DFT results

Q: What does DD-r2SCANH with spin-orbit coupling give for TlPb2Cl7 (space group C2/m)?
A: The computed E_gap is 3.6 eV.

Q: What does r²SCAN give for the SrPdPb (100) surface (space group Pnma)?
A: The surface energy is 0.8 J m⁻².

Task: estimate the r²SCAN result for C15 CaIr2.
Answer: largest atomic magnetic moment 0.25 μB, magnetization 0.10 T, abs(P(EF)) 3 % and energy gain of the FM state over the most stable alternative spin configuration 4.3 meV per magnetic atom

Q: What does r2SCAN+rVV10 give for the Lu2PoO2 (001) surface (space group I4/mmm)?
A: The surface energy is 0.8 J m⁻².

Task: estimate the r2SCAN+rVV10 result for LaBS3 (space group Pna2_1).
Answer: enthalpy of formation -1.6 eV per atom

Task: estimate the HSE06, with the vacuum from r2SCAN result for the ZnGa2ZrN4 (11-20) surface (space group R3m).
Answer: HSE06 ionisation potential (IP) 5.39 eV and electron affinity (EA) from the HSE06 hybrid functional 2.47 eV

Task: estimate the r²SCAN result for the (001) surface of YRu2Si2 (space group I4/mmm) (another cut).
Answer: surface energy 1.7 J m⁻²

Q: What does HSE give for Sr2InN (space group Cmcm)?
A: The computed E_gap is 0.0 eV.

Q: What does r²SCAN give for BaAg2GeS4 (space group I-42m)?
A: The enthalpy of formation is -0.9 eV per atom.

Q: What does r²SCAN give for CuZnS2 (space group I-42d)?
A: The enthalpy of formation is -0.6 eV per atom.

Q: What does r²SCAN give for the (221) surface of B2 AuCd (space group Pm-3m)?
A: The surface energy is 0.8 J m⁻².

Task: estimate the r²SCAN result for RuRh2Ge2 (space group P3m1).
Answer: V/N 15 Å^3/atom

Q: What does r²SCAN give for the PbZrMo2S6 (0001) surface (space group P6_3/m)?
A: The IP is 3.5 eV.

Q: What does r2SCAN+rVV10 give for ScZr2Po4Te2 (space group C2/m)?
A: The enthalpy of formation is -0.9 eV per atom.

Task: estimate the GGA-PBEsol result for the Ir/Co3/Ru2 stack under −1% strain.
Answer: areal strain energy of the magnetic and capping films 1.61 J m⁻²

Q: What does the study of doping limits (r2SCAN, against HSE06's band edges) give for CuBS2 (space group Pna2_1)?
A: The p-type doping limit above the VBM is -0.57 eV and the n-type pinning energy below the CBM is 1.95 eV.

Task: estimate the r2SCAN+rVV10 result for YbGeTe2 (space group Fd-3m).
Answer: computed minimum direct energy gap 0.53 eV

Task: estimate the HSE result for NaLaS2 (space group P2/m).
Answer: computed minimum direct energy gap 2.82 eV

Q: What does r²SCAN give for Ni2Cu5Zn4 (space group C2/m)?
A: The magnetization M is 0.0 μB per atom.

Q: What does r²SCAN give for Ag2Au3S5 (space group C2/m)?
A: The crystallographic density Dx is 7.39 g/cm^3, the signed distance to the hull of all other phases (positive above) is 6 meV atom⁻¹ and the E_coh per atom is 3.20 eV per atom.

Q: What does r²SCAN give for TiMoGeC (space group P3m1)?
A: The crystallographic density Dx is 7.12 g/cm^3, the signed distance to the hull of all other phases (positive above) is 196 meV atom⁻¹, the E_coh per atom is 5.83 eV per atom and the N(EF) is 0.77 per eV per atom.

Task: estimate the r²SCAN result for tetragonal YOCl.
Answer: crystallographic density Dx 4.59 g/cm^3, signed distance to the hull of all other phases (positive above) 19 meV atom⁻¹ and E_coh per atom 6.16 eV per atom

Q: What does PBE+U give for Ag(100)|NiO|NiO|NiO at +1.3% strain?
A: The work function is 3.64 eV, the E_order is 68.4 meV, the film force per width F/w is 1.43 N/m and the work of separation is 0.498 J m⁻².

Task: estimate the r2SCAN+rVV10 result for LiVF6 (space group R-3).
Answer: crystallographic density Dx 3.16 g/cm^3, signed distance to the hull of all other phases (positive above) -62 meV atom⁻¹ and E_coh per atom 4.56 eV per atom

Q: What does r2SCAN+rVV10 give for La3InBr3 (space group Pm-3m)?
A: The E_surf for the lowest-energy termination of the most easily formed face is 0.37 J m⁻² and the Φ (lowest-energy face, lowest-energy termination) is 2.35 eV.

Q: What does an optimally tuned hybrid (PBE-based, with a spin-orbit correction) give for NaLaTiO4 (space group P4/nmm)?
A: The computed direct–fundamental bandgap difference (optimally tuned hybrid functional) is 0.10 eV.

Task: estimate the r2SCAN+rVV10 result for Li2CdCl4 (space group Imma).
Answer: enthalpy of formation -1.8 eV per atom

Q: What does RPBE give for the Tb2Mo2C3 (31-1) surface (space group C2/m)?
A: The DFT (RPBE) adsorption energy for H* is -0.88 eV, the DFT (RPBE) adsorption energy for N* is -0.95 eV and the RPBE adsorption energy of H relative to that of N is 0.07 eV.

Q: What does PBEsol, Reuss's bound at 300 K give for Ag2ZnCl4 (space group Fd-3m)?
A: The PBEsol Reuss bulk modulus KR at 300 K is 47 GPa.

Experimentally, BiOF (P4/nmm) has a volume of 14.66 Å³/atom (diffraction).
Q: What does GGA-PBEsol give for BiOF (space group P-43m)?
A: The V/N is 15 Å^3/atom.

Task: estimate the r2SCAN+rVV10, against HSE06's band edges result for interstitial H in Ca2AsI (space group R-3m).
Answer: EC − ED 0.95 eV, acceptor transition level relative to the valence band maximum 1.24 eV and min(ET − EV, EC − ET) for the deepest defect level 0.95 eV

Q: What does r2SCAN+rVV10 give for PbThF8 (space group P-1)?
A: The crystallographic density Dx is 7.15 g/cm^3, the signed distance to the hull of all other phases (positive above) is 19 meV atom⁻¹ and the E_coh per atom is 4.93 eV per atom.